formula, symmetry, system, measured, theory, remark, result
ordered Hf₀.₅Ti₀.₅O₂, P-1, Zn interstitial (Znᵢ), -, "the study of a defect (r2SCAN, against HSE06's band edges)", -, "defect's formation energy in mid-gap, under the growth that favours it 0.43 eV; interstitial's formation energy in mid-gap, from its element 0.43 eV"
Ta₂PdS₆, C2/m, -, -, r2SCAN+rVV10, -, bulk modulus 48 GPa
Ca3N2, R-3c, -, "Ca3N2 (α, anti-bixbyite, Ia-3): band gap = 1.55 eV", HSE06, -, calculated least direct gap 1.83 eV
Pd₅PbSi, P4/mmm, (100) slab, -, r2SCAN, -, surface energy 1.4 J/m²
CaCuSi₂, P2₁/m, -, -, HSE06, -, calculated band gap 0.0 eV
Ti₄C₃, C2/m, (311) slab, -, PBEsol, -, work function 3.6 eV
chalcopyrite-type CuPN₂, -, -, -, HSE06+D3, -, volume 9 Å³ per atom
Sc₂Ge₂O₇, Fd-3m, -, -, "derived from HSE06, and from the study of doping limits (r2SCAN, against HSE06's band edges)", -, span between the two doping limits 2.39 eV
La₂MgIrO₆, P2₁/c, (110) slab, -, r2SCAN, -, surface energy 1.5 J/m²
Ti₃NbAl₂, P-3m1, (02-21) slab, -, r2SCAN, -, surface energy 2.3 J/m²
KCu₃Sb₂, C2/m, (001) slab, -, RPBE, relaxed again to a volume 9% larger than its try's, adsorption energy of H by RPBE 0.12 eV; adsorption energy of S by RPBE -0.53 eV; adsorption energy of H less that of S by RPBE 0.66 eV
L10 CuAu, P4/mmm, -, "CuAu (alloy, Fm-3m): bulk modulus = 163 GPa ((C11+2C12)/3 from measured elastic constants)", r2SCAN, -, bulk modulus 158 GPa
MgHgO2, R-3m, -, -, r2SCAN, -, volume 13 Å³ per atom
KClF₄, I4/mcm, (100) slab, -, band alignment in G0W0 (on r2SCAN's bands), -, ionisation energy by G0W0 at the most stable face 10.19 eV; electron affinity by G0W0 at the most stable face 2.13 eV
Ni2GeO4, Fd-3m, -, -, r2SCAN, -, density 6.07 g/cm³; energy above competing phases -47 meV/atom; cohesive energy 5.01 eV/atom
Nd₃CuGa₃, C2/m, (20-1) slab, -, r2SCAN, -, surface energy 0.8 J/m²
W₂₃TcN₄₈, C222, -, -, r2SCANh, -, density 5.61 g/cm³; energy above competing phases 217 meV/atom
LaRuGe₃, I4mm, -, -, r2SCAN, -, bulk modulus 105 GPa
ordered V₅Ge₁.₅Si₁.₅, Fmm2, -, -, r2SCAN, -, largest atomic moment 0.74 μB; magnetisation 0.00 T; size of the spin polarisation at Fermi level 0.00 %; lead of parallel spins over the best other order -4 meV per magnetic atom
V₃WAl₂C₂, P6₃/mmc, -, -, r2SCAN, -, volume 12 Å³ per atom
La₂PtSi, Amm2, -, -, r2SCAN, -, energy of the cheapest swap of two unlike atoms 0.26 eV
UPtSi, C2/m, -, -, r2SCAN, -, mean surface energy of the equilibrium shape 1.41 J/m²; share of the equilibrium shape on its main form of face 32 %; flatness of the equilibrium shape 1.11; elongation of the equilibrium shape 1.15; sphericity of the equilibrium shape 0.91; formation energy of a 5 nm particle -0.635 eV per atom
Sc₂InSe, P6₃/mmc, -, -, r2SCAN, -, bulk modulus 74 GPa
Ca₂ScO₃, Immm, (112) slab, -, r2SCAN+rVV10, -, work function 3.2 eV